DFT results

Q: What does PET-MAD-S 1.6 (machine-learned potential) give for 4H-germanium (remark: without LO-TO splitting)?
A: The highest zone-center phonon frequency is 288 cm⁻¹.
Measurements on Ge (diamond, Fd-3m) find a highest zone-centre phonon of 300.6 cm⁻¹ (Raman).

Q: What does PBEsol give for AlBaGeH [P3m1, no. 156] (remark: without LO-TO splitting)?
A: The highest zone-center phonon frequency is 1247 cm⁻¹.
In the lab, it shows a highest zone-centre phonon of 1250 cm⁻¹ (powder, infrared and inelastic neutron scattering).

Task: estimate the PET-OMat-S (machine-learned potential) result for Sc$_{4}$GaN$_{5}$ [I4/m, no. 87] (remark: without LO-TO splitting).
Answer: highest zone-center phonon frequency 553 cm⁻¹

Task: estimate the SevenNet-0 (machine-learned potential) result for LiAuS2 [C2/c] (remark: without LO-TO splitting).
Answer: highest zone-center phonon frequency 335 cm⁻¹

Q: What does PBEsol give for LuYO$_{3}$ [P3m1, no. 156] (ε = +2.4% along [0001], all other strain components zero) (remark: without LO-TO splitting)?
A: The highest zone-center phonon frequency is 515 cm⁻¹.

Q: What does PET-OMat-S (machine-learned potential) give for quartz (silica) [P3$_{1}$21, no. 152] (-1.5% (0001) biaxial strain) (remark: without LO-TO splitting)?
A: The highest zone-center phonon frequency is 1134 cm⁻¹.
In experiments on unstrained SiO2 (P3221), the highest zone-centre phonon is 1157 cm⁻¹ (1.5 K, infrared reflectivity fit).

Q: What does MACE-MPA-0 (machine-learned potential) give for CdZnS2 [P3m1] (remark: without LO-TO splitting)?
A: The highest zone-center phonon frequency is 304 cm⁻¹.

Q: What does PBE give for zinc-blende CdSe [F-43m] (remark: without LO-TO splitting)?
A: The highest zone-center phonon frequency is 155 cm⁻¹.
Experimentally, it has a zone-centre TO phonon of 169 cm⁻¹ (zincblende, 300 K).